Simulation summary

ordered In0.25Ga0.75P0.25Sb0.75 (P3m1) (+2% uniaxial deformation along [0001]) was studied in r2SCAN meta-GGA, where its lattice constant a equals 4.265 Å, its lattice constant c equals 14.48 Å, its density equals 5.244 g/cm³, its mean distance to the nearest neighbour equals 2.590 Å, its shortest distance from Ga to its first shell of neighbours equals 2.406 Å and its longest distance from Ga to its first shell of neighbours equals 2.710 Å.

Within r2SCAN meta-GGA, Al9NbTaTi (Fmm2) is found to have a lattice constant a of 5.416 Å, a lattice constant b of 8.561 Å, a lattice constant c of 16.24 Å, a density of 4.979 g/cm³ and a mean distance to the nearest neighbour of 2.698 Å.

Ir3Fe (P4/mmm) ((110) in-plane biaxial strain of +1.2%) was studied in DFT (PBEsol), where its lattice constant a equals 3.781 Å, its lattice constant c equals 3.808 Å, its density equals 19.30 g/cm³, its mean distance to the nearest neighbour equals 2.649 Å, its shortest distance from Fe to its first shell of neighbours equals 2.649 Å and its longest distance from Fe to its first shell of neighbours equals 2.697 Å. Experimentally, unstrained Ir3Fe (chengdeite, Pm-3m) has a density of 19.3 g/cm³ (X-ray density).

SnO2 (I-4) was studied in DFT (PBEsol), where its lattice constant a equals 10.01 Å, its lattice constant c equals 5.712 Å, its density equals 3.496 g/cm³, its mean distance to the nearest neighbour equals 1.948 Å and its mean distance from Sn to its 4 nearest neighbours equals 1.950 Å. Experimentally, SnO2 (cassiterite, P42/mnm) has a density of 7 g/cm³ (synthetic).

3R-NbSe2 (R3m) (-1.5% uniaxial strain along [11-20]) was studied in r²SCAN+D3(BJ), where its lattice constant a equals 3.458 Å, its lattice constant c equals 19.19 Å, its density equals 6.351 g/cm³, its mean distance to the nearest neighbour equals 2.589 Å, its shortest distance from Se to its first shell of neighbours equals 2.588 Å and its longest distance from Se to its first shell of neighbours equals 2.604 Å. In experiments on unstrained NbSe2 (3R, R3m), a = 3.45, c = 18.88 Å (phase reported at Nb excess x about 0.11). In experiments on unstrained NbSe2 (P63/mmc), the density is 6.3 g/cm³.

Within r2SCAN meta-GGA, ordered Cd0.75Hg0.25S0.5Te0.5 (P3m1) is found to have a lattice constant a of 4.397 Å, a lattice constant c of 14.43 Å, a density of 5.892 g/cm³, a mean distance to the nearest neighbour of 2.629 Å, a shortest distance from Cd to its first shell of neighbours of 2.543 Å and a longest distance from Cd to its first shell of neighbours of 2.848 Å.

ordered Cd0.75Zn0.25Te (Amm2) (+1.5% uniaxial deformation along [100]) was studied in HSE06 hybrid DFT, where its lattice constant a equals 4.629 Å, its lattice constant b equals 9.135 Å, its lattice constant c equals 12.82 Å, its density equals 5.593 g/cm³, its mean distance to the nearest neighbour equals 2.759 Å and its shortest distance from Te to its first shell of neighbours equals 2.690 Å.

geikielite (TiMgO3) (R-3) was studied in r2SCAN meta-GGA, where its lattice constant a equals 5.055 Å, its lattice constant c equals 13.87 Å, its density equals 3.903 g/cm³, its mean distance to the nearest neighbour equals 1.906 Å and its mean distance from Ti to its 6 nearest neighbours equals 1.985 Å. When it is measured, a = 5.054, c = 13.898 Å (geikielite, ilmenite type, 299 K, X-ray diffraction) and the density is 3.91 g/cm³ (hexagonal).

Within r2SCAN meta-GGA, scheelite-type CaMoO4 (I41/a) (+1% uniaxial strain along [001]) is found to have a lattice constant a of 5.214 Å, a lattice constant c of 11.50 Å, a density of 4.250 g/cm³, a mean distance to the nearest neighbour of 1.890 Å, a shortest distance from O to its first shell of neighbours of 1.776 Å and a longest distance from O to its first shell of neighbours of 1.776 Å. In experiments on unstrained CaMoO4 (I41/a), the density is 4.255 g/cm³ (single crystal, 298 K). In experiments on unstrained CaMoO4 (scheelite, tetragonal, I41/a), a = 5.227, c = 11.449 Å (powder XRD).

cubic GaMn3 (Fm-3m) was studied in DFT (PBEsol), where its lattice constant a equals 5.703 Å, its density equals 8.399 g/cm³ and its mean distance to the nearest neighbour equals 2.469 Å. In the lab, GaMn3 (D0_3, Fm-3m) shows a = 5.91 Å (cubic, out-of-plane parameter, film on V (001)). In the lab, GaMn3 (tetragonal, I4/mmm) shows a density of 7184 kg/m³ (300 K, from X-ray cell).

Mg3Zn3S2Te3Se (Cm) (-1% uniaxial strain along [010]) was studied in r2SCAN meta-GGA, where its lattice constant a equals 18.35 Å, its lattice constant b equals 4.166 Å, its lattice constant c equals 8.481 Å, its density equals 4.186 g/cm³, its mean distance to the nearest neighbour equals 2.499 Å and its shortest distance from Mg to its first shell of neighbours equals 2.488 Å.

Within r2SCAN meta-GGA, Rb4SeTe (R-3m) is found to have a lattice constant a of 5.872 Å, a lattice constant c of 28.76 Å, a density of 3.182 g/cm³, a mean distance to the nearest neighbour of 3.527 Å and a mean distance from Rb to its 4 nearest neighbours of 3.597 Å.

B2NP (P3m1) was studied in HSE06 hybrid DFT, where its lattice constant a equals 2.874 Å, its lattice constant c equals 4.842 Å, its density equals 3.192 g/cm³, its mean distance to the nearest neighbour equals 1.687 Å, its shortest distance from N to its first shell of neighbours equals 1.589 Å and its longest distance from N to its first shell of neighbours equals 1.730 Å.

Within r2SCAN meta-GGA, Ga2Co3Sr (P6/mmm) is found to have a lattice constant a of 5.451 Å, a lattice constant c of 3.778 Å, a density of 6.899 g/cm³, a mean distance to the nearest neighbour of 2.573 Å and a mean distance from Ga to its 6 nearest neighbours of 2.458 Å.

Hg2Cd3MgTe6 (P3m1) (+3.6% uniaxial deformation along [1-100]) was studied in r2SCAN meta-GGA, where its lattice constant a equals 4.736 Å, its lattice constant c equals 22.54 Å, its density equals 5.951 g/cm³, its mean distance to the nearest neighbour equals 2.838 Å, its shortest distance from Hg to its first shell of neighbours equals 2.848 Å and its longest distance from Hg to its first shell of neighbours equals 2.875 Å.

Within r²SCAN+D3(BJ), VClBr3 (Pmn21) (pressurized to 3 GPa) is found to have a lattice constant a of 7.336 Å, a lattice constant b of 6.140 Å, a lattice constant c of 5.956 Å, a density of 4.037 g/cm³, a mean distance to the nearest neighbour of 2.212 Å and a shortest distance from V to its first shell of neighbours of 2.130 Å.